Relaxed structures from a DFT study of Mn on Mg's site in MgF2 (P42/mnm)

They can include metastable forms and reference structures, such as a clean host or a free molecule. Learned potentials proposed many of the starting structures, and made any amorphous part.

A periodic cell (F52Mg25Mn, charge +3), relaxed in DD-RSH-CAM with forces of up to 0.50 eV/Å left:
78
Lattice="9.2388 0 -3.0447 0 4.6194 -9.1341 4.6194 9.2388 0" pbc="T T T"
F 8.424 5.431 -10.914
Mg 6.756 7.089 -10.655
F 10.198 8.259 -10.675
F 10.174 12.945 -10.67
F 8.442 10.047 -10.629
Mg 11.427 11.446 -10.522
F 6.051 6.024 -9.181
F 10.617 5.983 -9.201
F 3.159 7.788 -9.152
F 7.857 7.751 -9.181
F 7.851 12.423 -9.154
F 12.468 12.493 -9.185
Mg 4.651 4.619 -9.142
F 1.197 5.81 -9.135
Mg 9.3 9.111 -9.105
Mg 4.58 9.285 -9.141
F 6.053 10.668 -9.15
F 10.637 10.593 -9.037
Mg 9.239 4.611 -8.932
F 5.442 13.039 -7.871
F 3.683 5.535 -7.662
F 5.5 8.352 -7.668
F 12.977 10.198 -7.663
F 5.526 3.722 -7.608
F 8.303 5.494 -7.552
Mg 6.917 6.935 -7.599
F 10.175 8.273 -7.575
F 8.406 10.036 -7.614
F 3.692 10.193 -7.639
Mg 7.113 11.397 -7.644
Mg 11.533 11.557 -7.56
Mg 2.448 7.018 -7.513
F 3.176 3.238 -6.163
F 6.031 10.697 -6.168
Mg 4.593 4.666 -6.12
F 6.008 6.046 -6.095
F 10.623 5.975 -6.147
F 7.854 7.812 -6.083
Mg 9.271 9.191 -6.058
Mg 4.656 9.277 -6.149
F 7.831 3.162 -6.01
Mg 9.207 4.58 -6.028
F 3.24 7.882 -6.03
F 10.685 10.62 -6.015
Mg 11.416 6.84 -4.665
Mg 2.331 2.3 -4.618
F 5.457 3.822 -4.564
F 3.688 5.584 -4.603
Mg 2.312 6.928 -4.566
Mg 6.946 6.923 -4.579
F 5.559 8.364 -4.623
F 8.337 10.135 -4.571
Mg 6.75 2.46 -4.534
F 0.886 3.66 -4.514
F 10.172 3.665 -4.539
F 8.364 5.507 -4.51
F 10.18 8.321 -4.516
F 8.415 0.823 -4.316
Mg 4.622 9.248 -3.242
Mn 9.234 0.006 -3.051
F 3.226 3.265 -3.141
Mg 4.564 4.745 -3.072
F 1.397 1.365 -2.994
F 6.01 1.435 -3.024
F 7.809 3.191 -3.028
Mg 9.283 4.571 -3.037
F 6.006 6.106 -2.997
F 10.705 6.068 -3.026
F 7.812 7.833 -2.997
F 3.247 7.873 -2.978
F 12.668 8.043 -3.044
Mg 9.213 9.238 -3.036
Mg 2.436 2.411 -1.656
F 3.689 0.912 -1.508
F 5.422 3.809 -1.549
F 3.665 5.598 -1.502
Mg 7.109 6.766 -1.524
F 5.441 8.424 -1.262

A periodic cell (F52Mg25Mn, charge +3, net moment 2 μB), relaxed in DD-RSH-CAM with forces of up to 0.12 eV/Å left:
78
Lattice="9.2388 0 -3.0447 0 4.6194 -9.1341 4.6194 9.2388 0" pbc="T T T"
F 8.431 5.401 -10.852
Mg 6.831 7.053 -10.664
F 10.153 8.278 -10.668
F 10.134 12.948 -10.672
F 8.37 10.117 -10.628
Mg 11.479 11.505 -10.59
F 6.053 6.041 -9.18
F 7.847 7.82 -9.175
F 12.456 12.466 -9.168
Mg 4.659 4.648 -9.137
F 1.264 5.802 -9.132
F 10.605 5.96 -9.142
F 3.045 7.659 -9.136
Mg 4.319 9.019 -9.137
Mg 9.312 9.169 -9.123
F 6.024 10.557 -9.138
F 10.642 10.629 -9.098
F 7.821 12.397 -9.144
Mn 4.63 13.796 -9.133
Mg 9.212 4.593 -8.997
F 5.49 12.914 -7.837
F 5.488 8.367 -7.71
F 3.704 10.154 -7.677
F 12.963 10.168 -7.664
F 5.495 3.714 -7.601
F 3.672 5.491 -7.629
F 8.311 5.508 -7.583
Mg 6.942 6.949 -7.629
Mg 11.551 6.933 -7.6
F 10.17 8.315 -7.594
F 8.363 10.119 -7.645
Mg 11.541 11.559 -7.587
Mg 2.306 6.891 -7.52
Mg 7.232 11.624 -7.465
F 6.071 10.73 -6.175
Mg 4.647 4.71 -6.07
F 10.636 6.003 -6.106
F 6.027 6.075 -6.123
F 3.209 7.84 -6.096
F 7.847 7.857 -6.126
Mg 9.276 9.22 -6.076
Mg 4.645 9.27 -6.141
F 7.835 3.184 -6.045
F 3.246 3.315 -5.986
Mg 9.22 4.607 -6.05
F 10.68 10.645 -6.045
Mg 6.823 2.435 -4.552
Mg 6.946 6.949 -4.628
Mg 11.469 6.891 -4.616
F 5.536 8.358 -4.625
F 8.36 10.187 -4.596
Mg 2.316 2.313 -4.537
F 0.881 3.674 -4.53
F 10.134 3.664 -4.549
F 5.52 3.832 -4.525
F 8.348 5.527 -4.53
F 3.731 5.604 -4.549
F 10.196 8.361 -4.543
F 13.048 10.022 -4.363
F 7.88 7.922 -3.155
Mg 4.59 9.222 -3.19
Mg 9.269 9.308 -3.07
F 1.374 1.336 -3.031
F 6.032 1.461 -3.031
F 3.208 3.231 -3.025
F 7.821 3.215 -3.029
Mg 9.262 4.587 -3.045
Mg 4.591 4.719 -3.036
F 6.057 6.14 -2.973
F 10.677 6.052 -3.031
F 3.237 7.846 -2.998
F 12.599 7.934 -3.035
Mg 7.223 7.003 -1.683
Mg 2.293 2.278 -1.61
F 3.678 0.872 -1.518
F 5.452 3.796 -1.475
F 3.687 5.554 -1.45
F 5.488 8.296 -1.293

A periodic cell (F52Mg25Mn, charge +2, net moment 3 μB), relaxed in DD-RSH-CAM with forces of up to 0.14 eV/Å left:
78
Lattice="9.2388 0 -3.0447 0 4.6194 -9.1341 4.6194 9.2388 0" pbc="T T T"
F 8.398 5.46 -10.851
Mg 6.825 7.032 -10.664
F 10.178 8.293 -10.674
F 10.165 12.951 -10.667
F 8.4 10.088 -10.642
Mg 11.492 11.501 -10.576
F 6.056 6.019 -9.171
F 10.624 5.995 -9.175
F 7.856 7.777 -9.169
F 12.47 12.479 -9.159
Mn 0.002 4.619 -9.133
Mg 4.643 4.617 -9.14
F 1.265 5.879 -9.138
F 3.164 7.79 -9.144
Mg 9.284 9.167 -9.121
Mg 4.589 9.255 -9.137
F 10.652 10.62 -9.085
F 6.041 10.652 -9.141
F 7.847 12.43 -9.145
Mg 9.239 4.616 -9.02
F 5.466 13.014 -7.81
F 5.527 3.718 -7.605
F 3.696 5.53 -7.648
F 8.323 5.505 -7.585
Mg 6.926 6.932 -7.606
Mg 2.377 6.968 -7.553
F 5.51 8.341 -7.646
F 10.168 8.3 -7.593
F 8.386 10.08 -7.614
F 3.703 10.17 -7.63
F 12.969 10.168 -7.632
Mg 7.046 11.445 -7.636
Mg 11.543 11.553 -7.582
F 3.179 3.232 -6.142
Mg 9.227 4.602 -6.055
Mg 4.599 4.65 -6.108
F 6.016 6.038 -6.093
F 10.638 6.006 -6.116
F 7.847 7.819 -6.085
F 3.225 7.852 -6.063
Mg 9.264 9.207 -6.07
Mg 4.636 9.255 -6.123
F 6.023 10.68 -6.141
F 7.84 3.177 -6.037
F 10.684 10.625 -6.036
Mg 2.32 2.304 -4.597
F 5.477 3.778 -4.564
F 3.695 5.557 -4.585
Mg 2.312 6.929 -4.567
Mg 6.937 6.925 -4.573
Mg 11.486 6.89 -4.625
F 5.54 8.353 -4.593
F 8.336 10.139 -4.573
Mg 6.817 2.413 -4.542
F 0.894 3.689 -4.546
F 10.16 3.687 -4.548
F 8.353 5.516 -4.532
F 10.167 8.328 -4.53
F 8.397 0.844 -4.369
Mg 4.624 9.242 -3.158
F 3.211 3.238 -3.093
Mg 4.579 4.69 -3.057
F 1.393 1.379 -3.019
F 6.016 1.427 -3.034
F 7.822 3.206 -3.037
Mg 9.274 4.602 -3.041
F 6.006 6.08 -3.009
F 10.699 6.068 -3.034
F 7.807 7.838 -3.007
F 3.239 7.863 -3.003
F 12.598 7.978 -3.041
Mg 9.22 9.24 -3.039
Mg 2.371 2.357 -1.601
F 3.698 0.906 -1.511
F 5.463 3.769 -1.536
F 3.685 5.565 -1.504
Mg 7.038 6.825 -1.515
F 5.465 8.398 -1.327

A periodic cell (F52Mg25Mn, charge +1, net moment 4 μB), relaxed in DD-RSH-CAM:
78
Lattice="9.2388 0 -3.0447 0 4.6194 -9.1341 4.6194 9.2388 0" pbc="T T T"
F 8.346 5.511 -10.663
Mg 6.895 6.963 -10.651
F 10.159 8.315 -10.667
F 8.366 10.128 -10.652
F 10.161 12.956 -10.663
Mg 11.521 11.524 -10.6
Mn 0.002 4.619 -9.133
Mg 4.631 4.619 -9.134
Mg 9.238 4.618 -9.072
F 1.295 5.911 -9.136
F 6.029 6.028 -9.141
F 10.641 6.019 -9.144
F 3.169 7.791 -9.138
F 7.835 7.819 -9.141
Mg 4.608 9.237 -9.138
Mg 9.25 9.21 -9.125
F 10.644 10.63 -9.111
F 6.021 10.66 -9.14
F 7.825 12.456 -9.141
F 12.455 12.456 -9.137
F 0.891 3.729 -7.629
F 5.521 3.717 -7.611
F 3.695 5.524 -7.628
F 8.331 5.516 -7.594
Mg 6.927 6.931 -7.606
Mg 2.342 6.951 -7.565
F 5.509 8.337 -7.628
F 10.151 8.321 -7.604
F 8.351 10.123 -7.613
F 3.709 10.159 -7.629
F 12.961 10.152 -7.625
Mg 6.971 11.514 -7.619
Mg 11.544 11.549 -7.595
F 3.206 3.218 -6.107
F 7.834 3.202 -6.07
Mg 4.614 4.629 -6.095
Mg 9.232 4.608 -6.073
F 6.023 6.029 -6.091
F 10.642 6.011 -6.102
F 3.22 7.846 -6.076
F 7.84 7.828 -6.087
Mg 4.631 9.25 -6.105
Mg 9.248 9.229 -6.083
F 10.656 10.639 -6.071
F 6.029 10.656 -6.108
Mg 2.319 2.308 -4.583
Mg 6.892 2.344 -4.559
F 0.901 3.705 -4.553
F 5.512 3.734 -4.565
F 3.712 5.537 -4.574
Mg 2.312 6.929 -4.567
Mg 6.936 6.926 -4.572
Mg 11.521 6.907 -4.613
F 5.532 8.341 -4.584
F 10.168 8.333 -4.55
F 8.342 10.14 -4.567
F 10.154 3.699 -4.549
F 8.354 5.521 -4.55
F 12.972 10.128 -4.549
F 3.219 3.227 -3.067
Mg 4.613 4.647 -3.054
Mg 4.625 9.239 -3.107
F 1.408 1.401 -3.042
F 6.038 1.402 -3.037
F 7.843 3.198 -3.038
Mg 9.255 4.62 -3.04
F 6.028 6.038 -3.037
F 10.694 6.066 -3.04
F 3.222 7.838 -3.034
F 7.834 7.829 -3.037
F 12.568 7.947 -3.042
Mg 9.232 9.239 -3.044
Mg 2.342 2.334 -1.578
F 3.702 0.902 -1.515
F 5.497 3.729 -1.526
F 3.704 5.542 -1.511
Mg 6.968 6.894 -1.527
F 5.517 8.347 -1.515

A periodic cell (F52Mg25Mn, net moment 5 μB), relaxed in DD-RSH-CAM:
78
Lattice="9.2388 0 -3.0447 0 4.6194 -9.1341 4.6194 9.2388 0" pbc="T T T"
F 8.334 10.128 -10.651
Mg 6.913 6.939 -10.639
F 10.146 8.332 -10.647
Mg 11.519 11.521 -10.649
F 10.133 12.947 -10.648
F 8.308 5.551 -10.548
Mn 0.003 4.619 -9.133
Mg 4.615 4.627 -9.133
Mg 9.239 4.619 -9.086
F 6.006 6.04 -9.122
F 10.656 6.034 -9.132
F 1.474 6.086 -9.134
F 7.82 7.846 -9.123
F 3.241 7.862 -9.134
Mg 9.237 9.228 -9.128
Mg 4.63 9.257 -9.138
F 10.636 10.635 -9.127
F 6.021 10.673 -9.134
F 12.44 12.445 -9.135
F 7.815 12.466 -9.135
F 5.516 3.718 -7.618
F 3.72 5.528 -7.604
F 8.333 5.527 -7.59
Mg 6.926 6.933 -7.608
Mg 2.341 6.956 -7.604
F 5.529 8.349 -7.616
F 10.142 8.331 -7.609
F 3.718 10.144 -7.61
F 8.337 10.138 -7.613
F 12.957 10.149 -7.635
Mg 6.95 11.54 -7.596
Mg 11.542 11.55 -7.613
F 0.934 3.688 -7.501
F 3.236 3.204 -6.077
F 7.817 3.227 -6.098
Mg 4.625 4.62 -6.09
Mg 9.232 4.614 -6.08
F 6.028 6.026 -6.089
F 10.641 6.015 -6.096
F 3.222 7.842 -6.082
F 7.835 7.831 -6.088
Mg 4.631 9.244 -6.098
Mg 9.238 9.237 -6.089
F 6.046 10.631 -6.08
F 10.627 10.653 -6.101
F 12.929 10.17 -4.676
Mg 2.32 2.307 -4.565
Mg 6.913 2.317 -4.583
F 5.526 3.72 -4.565
F 10.145 3.713 -4.568
F 3.721 5.527 -4.569
F 8.334 5.508 -4.562
Mg 2.312 6.929 -4.567
Mg 6.937 6.925 -4.57
Mg 11.522 6.902 -4.574
F 5.53 8.33 -4.588
F 10.143 8.33 -4.574
F 8.347 10.14 -4.56
F 0.906 3.709 -4.543
F 3.227 3.222 -3.051
Mg 4.626 4.63 -3.05
F 6.043 6.011 -3.056
F 7.857 7.817 -3.056
Mg 4.624 9.239 -3.092
F 1.423 1.413 -3.043
F 6.048 1.392 -3.044
F 7.842 3.184 -3.044
Mg 9.233 4.6 -3.04
F 10.621 5.995 -3.044
F 3.207 7.824 -3.045
F 12.389 7.772 -3.044
Mg 9.248 9.231 -3.046
F 5.554 8.307 -1.631
F 3.73 0.911 -1.531
Mg 2.344 2.336 -1.53
F 5.529 3.73 -1.527
F 3.717 5.526 -1.531
Mg 6.95 6.918 -1.539

A periodic cell (F52Mg25Mn, charge -1, net moment 4 μB), relaxed in DD-RSH-CAM:
78
Lattice="9.2388 0 -3.0447 0 4.6194 -9.1341 4.6194 9.2388 0" pbc="T T T"
F 8.338 10.131 -10.653
Mg 6.914 6.937 -10.639
F 10.15 8.342 -10.635
Mg 11.517 11.523 -10.644
F 10.126 12.943 -10.643
F 8.305 5.555 -10.507
Mn 0.002 4.619 -9.133
Mg 4.611 4.629 -9.13
Mg 9.235 4.621 -9.072
F 6.001 6.044 -9.109
F 10.662 6.04 -9.108
F 1.486 6.093 -9.131
F 3.246 7.864 -9.13
F 7.814 7.853 -9.108
Mg 9.229 9.233 -9.126
Mg 4.628 9.258 -9.139
F 6.039 10.646 -9.131
F 10.629 10.634 -9.119
F 7.837 12.45 -9.126
F 12.433 12.438 -9.112
F 5.516 3.721 -7.609
F 3.728 5.534 -7.591
F 8.333 5.529 -7.572
Mg 6.923 6.932 -7.606
Mg 2.337 6.957 -7.597
F 5.526 8.345 -7.607
F 10.138 8.334 -7.607
F 3.711 10.136 -7.604
F 8.339 10.136 -7.601
F 12.954 10.141 -7.644
Mg 6.945 11.543 -7.596
Mg 11.538 11.547 -7.612
F 0.939 3.691 -7.462
F 3.243 3.199 -6.07
F 7.81 3.23 -6.104
Mg 4.625 4.621 -6.089
Mg 9.234 4.61 -6.074
F 6.031 6.026 -6.087
F 10.637 6.017 -6.099
F 3.226 7.84 -6.079
F 7.832 7.831 -6.092
Mg 4.629 9.247 -6.105
Mg 9.238 9.236 -6.089
F 6.053 10.627 -6.074
F 10.619 10.659 -6.108
F 12.924 10.166 -4.716
Mg 2.325 2.31 -4.566
Mg 6.918 2.314 -4.582
F 5.524 3.721 -4.577
F 10.152 3.721 -4.574
F 3.725 5.523 -4.571
F 8.337 5.512 -4.571
Mg 2.312 6.929 -4.567
Mg 6.94 6.925 -4.572
Mg 11.526 6.901 -4.581
F 5.53 8.329 -4.606
F 10.134 8.323 -4.587
F 8.347 10.137 -4.569
F 0.909 3.716 -4.534
F 1.43 1.419 -3.067
F 6.026 1.408 -3.052
F 3.234 3.223 -3.059
Mg 4.635 4.624 -3.052
F 6.048 6.005 -3.07
F 3.2 7.817 -3.07
F 7.862 7.814 -3.07
Mg 4.627 9.237 -3.106
F 7.824 3.211 -3.047
Mg 9.235 4.6 -3.039
F 10.617 5.993 -3.048
F 12.377 7.765 -3.047
Mg 9.252 9.229 -3.048
F 5.558 8.303 -1.671
F 3.737 0.914 -1.535
Mg 2.346 2.335 -1.534
F 5.525 3.726 -1.525
F 3.713 5.515 -1.543
Mg 6.949 6.921 -1.539

A periodic cell (F52Mg25Mn, charge -1, net moment 6 μB), relaxed in DD-RSH-CAM:
78
Lattice="9.2388 0 -3.0447 0 4.6194 -9.1341 4.6194 9.2388 0" pbc="T T T"
F 8.335 10.121 -10.651
Mg 6.901 6.943 -10.633
F 10.147 8.344 -10.625
Mg 11.508 11.514 -10.636
F 10.116 12.942 -10.631
F 8.247 5.611 -10.377
Mn 0.002 4.619 -9.134
Mg 4.598 4.636 -9.13
Mg 9.234 4.62 -9.068
F 10.668 6.048 -9.099
F 5.957 6.071 -9.099
F 1.563 6.17 -9.135
F 3.276 7.898 -9.134
F 7.786 7.889 -9.099
Mg 9.225 9.228 -9.125
Mg 4.636 9.28 -9.137
F 6.055 10.64 -9.134
F 10.619 10.63 -9.117
F 7.853 12.438 -9.131
F 12.421 12.434 -9.101
F 12.954 10.145 -7.664
F 5.512 3.727 -7.622
F 3.733 5.535 -7.581
F 8.331 5.54 -7.56
Mg 6.92 6.933 -7.609
Mg 2.346 6.966 -7.595
F 10.135 8.333 -7.607
F 5.53 8.351 -7.609
F 3.712 10.134 -7.596
F 8.336 10.134 -7.607
Mg 6.955 11.54 -7.591
Mg 11.535 11.547 -7.608
F 0.994 3.632 -7.326
F 3.284 3.176 -6.058
F 7.779 3.268 -6.115
Mg 4.631 4.617 -6.089
Mg 9.226 4.611 -6.074
F 6.03 6.025 -6.087
F 10.633 6.012 -6.101
F 3.229 7.846 -6.078
F 7.833 7.832 -6.091
Mg 4.637 9.247 -6.104
Mg 9.232 9.24 -6.089
F 6.084 10.589 -6.064
F 10.579 10.681 -6.12
F 12.87 10.225 -4.852
Mg 2.328 2.31 -4.57
Mg 6.908 2.317 -4.587
F 5.527 3.723 -4.571
F 10.151 3.724 -4.583
F 3.728 5.524 -4.571
F 8.332 5.506 -4.569
Mg 2.312 6.929 -4.567
Mg 6.943 6.924 -4.569
Mg 11.516 6.891 -4.583
F 5.532 8.318 -4.618
F 10.13 8.322 -4.597
F 8.351 10.131 -4.556
F 0.909 3.712 -4.514
F 1.442 1.423 -3.077
F 3.243 3.228 -3.061
Mg 4.638 4.63 -3.054
F 6.077 5.968 -3.079
F 3.195 7.809 -3.079
F 7.906 7.786 -3.079
Mg 4.629 9.237 -3.11
F 6.01 1.419 -3.048
F 7.808 3.218 -3.044
Mg 9.227 4.577 -3.041
F 10.587 5.959 -3.044
F 12.299 7.687 -3.043
Mg 9.265 9.221 -3.048
F 5.616 8.246 -1.801
F 3.716 5.514 -1.553
F 3.747 0.916 -1.547
Mg 2.354 2.343 -1.542
F 5.528 3.736 -1.527
Mg 6.962 6.915 -1.545

A periodic cell (F52Mg25Mn, charge +3, net moment 2 μB), relaxed in DD-RSH-CAM:
78
Lattice="9.2388 0 -3.0447 0 4.6194 -9.1341 4.6194 9.2388 0" pbc="T T T"
F 8.396 5.461 -10.86
Mg 6.84 7.044 -10.721
F 10.206 8.321 -10.683
F 8.426 10.132 -10.655
Mg 11.508 11.518 -10.593
F 10.204 12.995 -10.64
F 7.926 7.843 -9.291
F 10.612 5.988 -9.169
F 6.107 6.073 -9.157
Mg 4.564 9.226 -9.151
Mg 4.662 4.638 -9.124
F 1.266 5.866 -9.129
F 3.174 7.772 -9.137
Mg 9.338 9.225 -9.147
F 6.022 10.603 -9.147
F 10.669 10.656 -9.08
F 7.846 12.416 -9.077
F 12.467 12.484 -9.145
Mn 4.62 13.853 -9.133
Mg 9.221 4.618 -9.023
Mg 7.094 7.107 -7.77
F 5.442 13.003 -7.806
F 3.703 5.512 -7.588
F 8.287 5.546 -7.57
Mg 11.536 6.924 -7.616
Mg 2.353 6.954 -7.566
F 5.53 8.288 -7.622
F 10.151 8.299 -7.601
F 8.352 10.037 -7.618
F 3.699 10.146 -7.639
F 12.97 10.142 -7.614
Mg 6.964 11.364 -7.641
Mg 11.565 11.563 -7.58
F 5.522 3.753 -7.543
F 3.05 3.106 -6.128
F 7.841 3.216 -6.05
Mg 4.356 4.413 -6.105
Mg 9.256 4.606 -6.055
F 5.963 6.003 -6.093
F 10.637 6.011 -6.121
F 3.228 7.821 -6.068
F 7.82 7.796 -6.085
Mg 4.592 9.241 -6.123
Mg 9.28 9.228 -6.07
F 5.971 10.603 -6.125
F 10.675 10.648 -6.048
Mg 2.24 2.225 -4.562
Mg 6.841 2.426 -4.567
F 10.165 3.705 -4.551
F 5.476 3.8 -4.624
F 3.702 5.539 -4.634
F 8.332 5.563 -4.559
Mg 11.49 6.891 -4.62
F 5.557 8.288 -4.603
F 8.305 10.094 -4.563
F 0.866 3.683 -4.546
F 10.147 8.325 -4.534
F 8.406 0.832 -4.375
Mg 7.116 7.093 -4.401
F 6.026 1.456 -3.07
F 3.202 3.221 -3.122
F 7.826 3.242 -3.076
Mg 4.591 4.699 -3.066
Mg 4.618 9.204 -3.146
F 1.384 1.345 -2.997
Mg 9.285 4.616 -3.044
F 6.057 6.116 -3.022
F 10.694 6.082 -3.038
F 3.236 7.837 -3.018
F 12.594 7.981 -3.046
Mg 9.271 9.292 -3.01
F 7.865 7.91 -2.879
Mg 2.378 2.36 -1.597
F 5.466 3.767 -1.557
F 3.735 0.939 -1.482
F 3.684 5.555 -1.526
Mg 7.039 6.835 -1.454
F 5.46 8.382 -1.318

A periodic cell (F52Mg25Mn, charge +3, net moment 2 μB), relaxed in HSE06 with forces of up to 0.11 eV/Å left:
78
Lattice="9.2388 0 -3.0447 0 4.6194 -9.1341 4.6194 9.2388 0" pbc="T T T"
F 8.383 5.472 -10.832
Mg 6.852 7.019 -10.703
F 10.198 8.313 -10.679
F 8.407 10.135 -10.65
F 10.202 12.987 -10.654
Mg 11.497 11.513 -10.6
F 7.918 7.818 -9.253
F 6.096 6.036 -9.156
F 10.613 5.985 -9.171
Mg 4.569 9.229 -9.151
F 12.471 12.481 -9.155
Mg 4.661 4.638 -9.137
F 1.288 5.886 -9.132
F 3.189 7.791 -9.136
Mg 9.316 9.217 -9.138
F 6.011 10.614 -9.141
F 10.65 10.654 -9.073
F 7.852 12.443 -9.084
Mn 4.621 13.852 -9.133
Mg 9.224 4.615 -9.032
F 5.459 12.991 -7.78
Mg 7.051 7.054 -7.72
F 3.705 5.529 -7.612
F 8.277 5.524 -7.56
Mg 11.533 6.934 -7.614
Mg 2.352 6.958 -7.573
F 5.518 8.278 -7.614
F 10.149 8.297 -7.596
F 8.339 10.059 -7.617
F 12.968 10.149 -7.611
F 3.691 10.159 -7.641
Mg 6.966 11.405 -7.632
Mg 11.579 11.559 -7.584
F 5.563 3.771 -7.547
F 3.092 3.164 -6.127
Mg 4.425 4.498 -6.102
Mg 9.256 4.593 -6.057
F 5.955 5.998 -6.101
F 10.633 5.996 -6.124
F 3.218 7.843 -6.068
F 7.831 7.807 -6.084
Mg 4.586 9.247 -6.122
Mg 9.27 9.23 -6.072
F 5.966 10.626 -6.127
F 10.673 10.64 -6.051
F 7.87 3.189 -6.049
Mg 2.257 2.243 -4.571
Mg 6.863 2.405 -4.564
F 0.881 3.673 -4.55
F 5.515 3.812 -4.614
F 8.323 5.539 -4.562
F 3.715 5.571 -4.618
Mg 11.483 6.89 -4.615
F 5.547 8.275 -4.62
F 8.301 10.113 -4.57
F 10.172 3.69 -4.547
F 10.15 8.321 -4.535
F 8.394 0.843 -4.4
Mg 7.071 7.037 -4.45
F 6.026 1.436 -3.069
F 3.224 3.238 -3.126
F 7.843 3.227 -3.064
Mg 4.6 4.703 -3.055
Mg 4.624 9.202 -3.135
F 1.391 1.343 -2.998
Mg 9.277 4.612 -3.039
F 6.027 6.106 -3.017
F 10.671 6.065 -3.04
F 3.235 7.844 -3.011
F 12.572 7.959 -3.045
Mg 9.254 9.281 -3.023
F 7.837 7.909 -2.918
Mg 2.385 2.365 -1.594
F 5.478 3.752 -1.55
F 3.725 0.941 -1.491
F 3.681 5.563 -1.518
Mg 7.024 6.85 -1.468
F 5.474 8.367 -1.342

A periodic cell (F52Mg25Mn, charge -1, net moment 6 μB), relaxed in HSE06:
78
Lattice="9.2388 0 -3.0447 0 4.6194 -9.1341 4.6194 9.2388 0" pbc="T T T"
F 8.337 10.131 -10.652
Mg 6.905 6.945 -10.642
F 10.153 8.329 -10.639
Mg 11.519 11.523 -10.639
F 10.136 12.941 -10.639
F 8.284 5.575 -10.505
Mn 0.003 4.619 -9.134
Mg 4.606 4.632 -9.131
Mg 9.236 4.621 -9.086
F 5.982 6.047 -9.113
F 10.651 6.03 -9.116
F 1.492 6.095 -9.133
F 3.25 7.869 -9.133
F 7.812 7.866 -9.113
Mg 9.235 9.227 -9.126
Mg 4.627 9.263 -9.134
F 6.031 10.646 -9.133
F 10.626 10.627 -9.117
F 7.839 12.458 -9.13
F 12.443 12.45 -9.117
F 5.524 3.718 -7.619
F 3.716 5.536 -7.591
F 8.328 5.54 -7.582
Mg 6.922 6.933 -7.607
Mg 2.338 6.956 -7.595
F 5.531 8.339 -7.61
F 10.146 8.325 -7.605
F 3.707 10.149 -7.602
F 8.335 10.14 -7.609
F 12.949 10.153 -7.639
Mg 6.952 11.536 -7.599
Mg 11.54 11.549 -7.61
F 0.958 3.668 -7.456
F 3.261 3.195 -6.073
F 7.808 3.249 -6.104
Mg 4.627 4.619 -6.09
Mg 9.234 4.612 -6.078
F 6.024 6.017 -6.088
F 10.633 6.008 -6.103
F 3.229 7.85 -6.075
F 7.839 7.84 -6.09
Mg 4.629 9.245 -6.1
Mg 9.236 9.239 -6.088
F 6.055 10.608 -6.074
F 10.602 10.662 -6.105
F 12.905 10.189 -4.722
Mg 2.323 2.308 -4.568
Mg 6.911 2.321 -4.579
F 5.528 3.718 -4.569
F 10.155 3.709 -4.576
F 3.717 5.533 -4.573
F 8.332 5.519 -4.568
Mg 2.312 6.929 -4.567
Mg 6.941 6.925 -4.571
Mg 11.525 6.901 -4.583
F 5.535 8.318 -4.597
F 10.147 8.321 -4.587
F 8.339 10.14 -4.559
F 0.914 3.704 -4.539
F 1.42 1.407 -3.061
F 3.237 3.231 -3.061
Mg 4.628 4.631 -3.052
F 6.051 5.991 -3.065
F 3.212 7.827 -3.062
F 7.881 7.81 -3.066
Mg 4.627 9.237 -3.092
F 6.024 1.4 -3.048
F 7.831 3.211 -3.045
Mg 9.236 4.594 -3.043
F 10.613 5.989 -3.045
F 12.371 7.763 -3.045
Mg 9.257 9.226 -3.047
F 5.579 8.282 -1.674
F 3.727 0.916 -1.539
Mg 2.344 2.334 -1.539
F 5.526 3.726 -1.527
F 3.71 5.528 -1.539
Mg 6.958 6.913 -1.536
